crystal	symmetry	case	functional	remark	result	measured
delafossite copper(I) gallium oxide	-	Cr-for-Cu substitution (Cr(Cu)), 25% Cr-doped	HSE06	-	calculated largest energy gap near the Fermi level 0.589 eV; calculated electronic gap between occupied and empty levels 0.589 eV; total spin magnetic moment of the cell 5 μB; maximum spin magnetic moment on a single atom 4.020 μB	undoped CuGaO2 (R-3m): band gap 2.55 eV (powder, optical absorption)
Bi2Ge3O9	P63/m, no. 176	-	GW (G0W0 from r2SCAN)	-	calculated largest energy gap near the Fermi level 5.298 eV; calculated electronic gap between occupied and empty levels 5.298 eV	-
SnCuScS3	P21/m, no. 11	neutral Sn self-interstitial (Sn(i)), 36-atom supercell	RS-DDH	doubtful: the cell, or its vacuum, may be too small for this result	calculated largest energy gap near the Fermi level 0.603 eV; calculated electronic gap between occupied and empty levels 0.603 eV	-
Zn2HgCdTe4	R3m, no. 160	Mg-for-Zn substitution (Mg(Zn)) (site 2 of 2), 1/8 substitution	HSE06	-	calculated largest energy gap near the Fermi level 1.095 eV; calculated electronic gap between occupied and empty levels 1.095 eV	-
Ge7S2Se4Te	Cm	neutral Te-on-S antisite (site 1 of 2), 42-atom cell	GW (G0W0 from r2SCAN)	doubtful	calculated largest energy gap near the Fermi level 0.214 eV; calculated electronic gap between occupied and empty levels 0.214 eV	-
cubic perovskite strontium metasilicate	-	Hf-for-Sr substitution (Hf(Sr)), 1/8 substitution	optB86b-vdW	-	calculated largest energy gap near the Fermi level 1.924 eV; calculated electronic gap between occupied and empty levels 0.000 eV	-
rock salt strontium monoxide	-	Bi-for-Sr substitution (Bi(Sr)), 1/16 substitution	HSE06	-	calculated largest energy gap near the Fermi level 3.969 eV; calculated electronic gap between occupied and empty levels 0.000 eV	undoped SrO (Fm-3m): band gap 5.8 eV
Mg2NaKP2	P4mm, no. 99	-	TPSSh	-	calculated largest energy gap near the Fermi level 2.185 eV; calculated electronic gap between occupied and empty levels 2.185 eV	-
Al5InAs5Sb	Pm, no. 6	S-for-As substitution (S(As)) (site 2 of 5), 1/20 substitution	HSE06	-	calculated largest energy gap near the Fermi level 1.416 eV; calculated electronic gap between occupied and empty levels 0.000 eV	-
stannite-type SnHgCu2Se4	-	vanadium-for-Sn substitution, 1/5 substitution	HSE06	-	calculated largest energy gap near the Fermi level 0.517 eV; calculated electronic gap between occupied and empty levels 0.517 eV; total spin magnetic moment of the cell 1 μB; maximum spin magnetic moment on a single atom 1.484 μB	undoped SnHgCu2Se4 (stannite, I-42m): band gap 0.17 eV (300 K, direct)
SnBr2	Pnma	neutral Br vacancy (2-fold site), 24-atom cell	GW (G0W0 from r2SCAN)	-	calculated largest energy gap near the Fermi level 1.428 eV; calculated electronic gap between occupied and empty levels 1.269 eV	undoped SnBr2 (Pnma): band gap 3.5 eV (single crystal, 300 K, optical absorption)
Bi2Ba5O2	P4/mmm, no. 123	neutral H at an interstitial site (H(i)), 36-atom supercell	r2SCAN+rVV10	doubtful	calculated largest energy gap near the Fermi level 0.491 eV	-
potassium monoferrite (KFeO2)	I-42d, no. 122	-	OFR2	-	calculated largest energy gap near the Fermi level 1.724 eV; calculated electronic gap between occupied and empty levels 1.724 eV	-
SiBi4Te7	P-3m1	Pb substituting for Bi (site 1 of 2), 1 in 16	r²SCAN	-	calculated largest energy gap near the Fermi level 0.676 eV; calculated electronic gap between occupied and empty levels 0.000 eV	-
NiMnNa2O4	P2/m, no. 10	neutral Mn vacancy (V(Mn)), 32-atom supercell	HSE06	-	calculated largest energy gap near the Fermi level 1.832 eV; calculated electronic gap between occupied and empty levels 1.832 eV; total spin magnetic moment of the cell 13 μB; maximum spin magnetic moment on a single atom 3.001 μB	-
P2S7	P-1, no. 2	-	r2SCAN+D4	-	calculated largest energy gap near the Fermi level 2.239 eV; calculated electronic gap between occupied and empty levels 2.239 eV	-
AlGa4P3As2	Cm, no. 8	-	r2SCAN0+SOC	-	calculated largest energy gap near the Fermi level 2.858 eV; calculated electronic gap between occupied and empty levels 2.858 eV	-
davemaoite (monocalcium silicate)	Pm-3m, no. 221	Ta-for-Ca substitution (Ta(Ca)), 1/8 substitution	DD-PBE0	doubtful: the moment doesn't fit the electron count, so bands are partly filled on this k-mesh	calculated largest energy gap near the Fermi level 3.802 eV; calculated electronic gap between occupied and empty levels 0.000 eV; total spin magnetic moment of the cell 2.75 μB; maximum spin magnetic moment on a single atom 1.888 μB	-
Y2Se2Te	Immm, no. 71	Sb-for-Te substitution (Sb(Te)), 1/7 substitution	HSE06	-	calculated largest energy gap near the Fermi level 1.253 eV; calculated electronic gap between occupied and empty levels 1.253 eV; total spin magnetic moment of the cell 1 μB; maximum spin magnetic moment on a single atom 0.502 μB	-
Sn2GeSi9	Pmm2	neutral Si-on-Ge antisite, 48-atom cell	HSE06	-	calculated largest energy gap near the Fermi level 0.521 eV; calculated electronic gap between occupied and empty levels 0.521 eV	-
GaSF	Pnnm, no. 58	P-for-S substitution (P(S)), 1/8 substitution	GW (G0W0 from r2SCAN)	-	calculated largest energy gap near the Fermi level 2.809 eV; calculated electronic gap between occupied and empty levels 2.809 eV	-
rhombohedral AlBiO3	-	Te-for-Al substitution (Te(Al)), 1/8 substitution	DD-RSH-CAM	-	calculated largest energy gap near the Fermi level 1.757 eV; calculated electronic gap between occupied and empty levels 1.757 eV; total spin magnetic moment of the cell 1 μB; maximum spin magnetic moment on a single atom 0.177 μB	-
theta-aluminum(III) oxide	-	W-for-Al substitution (W(Al)) (4-fold site), 1/12 substitution	WC	-	calculated largest energy gap near the Fermi level 2.287 eV; calculated electronic gap between occupied and empty levels 0.355 eV	undoped Al2O3 (θ, C2/m): band gap 7.4 eV
Be2PN3	Cmc21	Sn substituting for P, 1 in 6	PBEsol	doubtful	calculated largest energy gap near the Fermi level 4.224 eV	-